Computed values

PBEsol predicts that trigonal YbCd2Sb2 (P-3m1, #164) has a softest optical mode frequency at q = 0 (negative if unstable) of 50.01 cm⁻¹.
HISS gives cubic HfAuCuAl (F-43m, #216) a bulk modulus B of 151 GPa.
DD-RSH-CAM gives In4SnO8 (C2/m) (-0.8% uniaxial strain along [001]) a calculated smallest direct gap of 4.122 eV.
Measurements on unstrained Mg2GeO4 (Fd-3m) find a highest zone-centre phonon of 777 cm⁻¹ (powder, Raman). PET-OMAD-S (machine-learned potential) gives cubic Mg2GeO4 (Fd-3m, #227) (+1.5% uniaxial strain along [001]) (remark: without LO-TO splitting) a highest Γ-point phonon frequency of 747 cm⁻¹.
PBEsol gives rhombohedral ZnCN2 (R-3m, #166) a bulk modulus B of 124 GPa.
BEEF-vdW gives tetragonal CoPtSi4 (P4/mmm, #123) (at 6 GPa) a calculated E_gap of 0.00 eV.
HISS predicts that ZnHgSeTe (Cm) has a V/N of 28.5 Å^3/atom.
r2SCAN+rVV10 predicts that trigonal GeSnO (P3m1, #156) has a calculated E_gap of 0.00 eV.
Experimentally, unstrained Ga2PAs (alloy, F-43m) has a band gap of 2.0 eV (300 K). LDA gives CuPt-ordered Ga2PAs (+0.5% biaxial strain in the (0001) plane) a calculated E_gap of 0.79 eV.
HSE06 gives cubic Ag3Pd (Pm-3m, #221) (on the lattice of Ag3Cu) a calculated E_gap of 0.00 eV.
r2SCAN gives tetragonal V2Tl (I4/mmm, #139) a V/N of 16.3 Å^3/atom.
HSE06 gives RbMgAsBr5Cl (P1) a V/N of 34.8 Å^3/atom.